First-principles data

Compound; Space group; Case; Functional; Remark; Result; expt.
CaF2; Fm-3m; -; HSE06 hybrid DFT; -; Debye temperature 505 K; Debye temperature = 474 K (fluorite, calorimetric)
YbP; Fm-3m; -; HSE06, corrected for spin-orbit coupling; -; formation energy -1.2 eV per atom; -
B11 AuTi; #129; -; SCAN; -; "lattice constant a 3.328 Å; lattice constant c 5.972 Å"; a = 3.33 Å (TiCu type (B11), room-temperature phase)
dicalcium nitride (Ca2N); #166; -; r2SCAN+rVV10; -; volume 24 Å³ per atom; volume = 24.02 Å³/atom (298 K, diffraction)
orthorhombic barium orthosilicate; #62; -; r2SCAN meta-GGA; -; formation energy -3.3 eV per atom; formation enthalpy = -2272.3 kJ/mol (orthorhombic, 298 K)
Tl3TaS4; I-43m; on the r2SCAN+rVV10 structure; HISS; -; calculated band gap 3.4 eV; band gap = 2.6 eV
monoclinic germanium phosphide; -; -; vdW-DF-cx; -; volume 20 Å³ per atom; volume = 20.75 Å³/atom (90 K, diffraction)
perovskite NaO3Os; -; -; r2SCAN+rVV10; -; volume 11 Å³ per atom; -
CrOCl; Pmmn; -; HSEsol; -; formation energy -2.0 eV per atom; formation enthalpy = -566.47 kJ/mol, or -1.957 eV/atom (298 K)
β-iron disilicide; -; -; revTPSS; -; net magnetic moment 0.0 μB per atom; -
Mg3Sb2; P-3m1; -; HSE06+D3; -; calculated least direct gap 1.84 eV; -
CeNaP2Se6; #14; -; AM05; -; spin moment of Ce 0.95 μB; -
scheelite-type potassium periodate; -; -; r2SCAN+rVV10; -; cohesive energy 3.10 eV per atom; -
rock-salt lithium bromide; -; -; r2SCAN0; -; "isotropic shear modulus 18.9 GPa; isotropic Young's modulus 46.3 GPa; isotropic Poisson's ratio 0.226; elastic constant C11 48.6 GPa; elastic constant C12 17.9 GPa; elastic constant C13 17.9 GPa"; shear modulus = 14.7 GPa (rock salt, 300 K, Hill average of single-crystal elastic constants, ultrasonic pulse), Young's modulus = 37.67 GPa (NaCl structure, polycrystal, 298 K, Voigt-Reuss-Hill average of single-crystal constants, from single-crystal elastic constants), Poisson's ratio = 0.255 (NaCl structure, polycrystal, 298 K, Voigt-Reuss-Hill average of single-crystal constants, from single-crystal elastic constants), C11 = 39.4 GPa (single crystal, 298 K), C12 = 19.07 GPa (B1, single crystal, 298 K, adiabatic)
tetragonal spinel lithium zinc niobate; #95; -; revPBE; of the electrons alone, at long wavelengths; "refractive index 2.11; birefringence 0.0636"; -
thallium arsenic selenide (Tl3AsSe3); #160; -; BEEF-vdW; -; "lattice constant a 10.419 Å; lattice constant c 7.322 Å"; a = 9.8, c = 7.08 Å
terbium tetraboride (TbB4); #127; -; r2SCAN meta-GGA; -; "elastic constant C33 458 GPa; elastic constant C44 118 GPa; elastic constant C66 142 GPa"; -
helvite (Be3Mn4O12SSi3); -; -; BEEF-vdW; -; lattice constant a 8.351 Å; a = 8.29 Å (helvite, approximate, natural mineral)
NbRh3; Pm-3m; -; PBE0; -; volume 14 Å³ per atom; volume = 14.43 Å³/atom (diffraction)
antifluorite diberyllium boride; #225; -; MS2; -; bulk modulus 152 GPa; bulk modulus = 152 GPa (ceramic, contains BeO and BeB2 impurities, some porosity)
rock-salt potassium bromide; #225; -; vdW-DF3-opt2; without LO-TO splitting; highest zone-center phonon frequency 122 cm⁻¹; KBr (Fm-3m): highest zone-centre phonon = 115 cm⁻¹ (film, far-infrared transmission)
zirconium silicon sulfide (ZrSiS); #129; -; SCAN; -; bulk modulus 137 GPa; bulk modulus = 141 GPa (tetragonal PbFCl-type, high-pressure synchrotron XRD)
zinc-blende indium phosphide; -; on the r2SCAN+rVV10 structure; HSE06 hybrid DFT; -; calculated band gap 1.4 eV; band gap = 1.35 eV (cubic (-43m))
sperrylite (platinum diarsenide); -; -; revPBE+D3; -; lattice constant a 5.957 Å; a = 5.94 Å (sperrylite, pyrite type, X-ray diffraction)